Crystal, Symmetry, System, Functional, Remark, Result, experimental value
monoclinic Ca2HfTaN4 (calcium hafnium tantalum nitride), "P2/m, #10", -, DFT-HSE06, -, D(E) averaged from about 0.4 eV below to about 0.4 eV above EF 0.171 states/eV per atom, -
hexagonal Nb-Mn-Al compound Nb2Mn3Al, "P6_3/mmc, #194", "Zr substitutional on Nb, 1 in every 12 substituted", DFT-PBEsol, -, D(E) averaged from about 0.4 eV below to about 0.4 eV above EF 1.175 states/eV per atom; spin polarisation in the vicinity of the Fermi level 35.42 %; cell spin magnetic moment 9.18 μB; maximum local spin moment 0.770 μB, -
Ir2NiGa, Fm-3m, "Pt substituting for Ir, 1 in 16", DFT-r2SCAN, -, D(E) averaged from about 0.4 eV below to about 0.4 eV above EF 0.668 states/eV per atom; spin polarisation in the vicinity of the Fermi level -56.14 %; cell spin magnetic moment 14.78 μB; maximum local spin moment 1.064 μB, -
inverse trirutile V2WO6, -, -, DFT-r2SCAN, -, D(E) averaged from about 0.4 eV below to about 0.4 eV above EF 0.360 states/eV per atom; spin polarisation in the vicinity of the Fermi level 92.54 %; maximum local spin moment 1.688 μB, "ordered moment = 0.9 μB (for V, neutron powder diffraction)"
NbBC, P-6m2, -, DFT-PBEsol, -, D(E) averaged from about 0.4 eV below to about 0.4 eV above EF 0.360 states/eV per atom; polycrystalline shear modulus in the Voigt-Reuss-Hill approximation 164.9 GPa; modulus of elasticity (Hill average) 418.4 GPa; frequency of the highest optical mode at Γ in the computed cell 869.1 cm^-1; polycrystalline Poisson's ratio ν (Hill average) 0.268; isotropic aggregate VP 8.583 km/s, -
monoclinic Si6CGe5, "Pm, #6", -, DFT-HSE06, "doubtful: the average over energy may be far from the value at the Fermi level itself, and can even change the other way", D(E) averaged from about 0.4 eV below to about 0.4 eV above EF 0.034 states/eV per atom, -
monoclinic LaAuZn2Si (lanthanum gold zinc silicide), "C2, #5", "Sb substitutional on Si, 1 in every 5 substituted", r2SCAN+SOC, -, D(E) averaged from about 0.4 eV below to about 0.4 eV above EF 0.330 states/eV per atom, -
In4Ga3As2Sb5, P1, -, DFT-HSE06, -, D(E) averaged from about 0.4 eV below to about 0.4 eV above EF 0.438 states/eV per atom, -
NbCr2Se6 (niobium chromium selenide), -, "neutral Se vacancy (next to 2 Cr and 1 Nb) in a sheet, calculated in a cell of 27 atoms", WC, -, D(E) averaged from about 0.4 eV below to about 0.4 eV above EF 0.498 states/eV per atom; spin polarisation in the vicinity of the Fermi level 21.34 %; maximum local spin moment 2.477 μB, -
tetragonal W-Pd compound WPd2, "I4/mmm, #139", "Mo substitutional on W, 11.1% Mo doping", DFT-PBEsol, doubtful, D(E) averaged from about 0.4 eV below to about 0.4 eV above EF 0.673 states/eV per atom, -
hexagonal Y2Co12P7 (yttrium cobalt phosphide), "P-6, #174", "Se substitutional on P (site 1 of 3), 1 in every 14 substituted", r2SCAN+rVV10, "doubtful: the cells may differ in a second way, such as a distortion that only some of them made, so their differences needn't come from the stated change", D(E) averaged from about 0.4 eV below to about 0.4 eV above EF 0.473 states/eV per atom; spin polarisation in the vicinity of the Fermi level 20.48 %; cell spin magnetic moment 12.53 μB; maximum local spin moment 1.264 μB, -
tetragonal W-Mo-Al compound WMo14Al, "P4/mmm, #123", -, DFT-PBEsol, -, D(E) averaged from about 0.4 eV below to about 0.4 eV above EF 0.577 states/eV per atom, -
orthorhombic CaMo2O4 (calcium molybdenum oxide), "Cmcm, #63", "neutral O self-interstitial, calculated in a cell of 42 atoms", HSE12, -, D(E) averaged from about 0.4 eV below to about 0.4 eV above EF 0.094 states/eV per atom, -
tetragonal Ta-Mn-Al compound TaMn5Al4, "P4/mmm, #123", "Re substitutional on Mn (site 2 of 3), 1 in every 20 substituted", r2SCAN+rVV10, -, D(E) averaged from about 0.4 eV below to about 0.4 eV above EF 0.602 states/eV per atom; spin polarisation in the vicinity of the Fermi level -24.67 %; cell spin magnetic moment 50.95 μB; maximum local spin moment 3.348 μB, -
Ti5Te4, I4/m, "Zr substituting for Ti (7-fold site), 1 in 15", DFT-HSE06, -, D(E) averaged from about 0.4 eV below to about 0.4 eV above EF 0.607 states/eV per atom, -
cubic TaMn2Si (tantalum manganese silicide), "Fm-3m, #225", "Zn substitutional on Si, 1 in every 8 substituted", DFT-PBEsol, -, D(E) averaged from about 0.4 eV below to about 0.4 eV above EF 0.824 states/eV per atom; spin polarisation in the vicinity of the Fermi level -51.42 %; cell spin magnetic moment 9.681 μB; maximum local spin moment 0.730 μB, -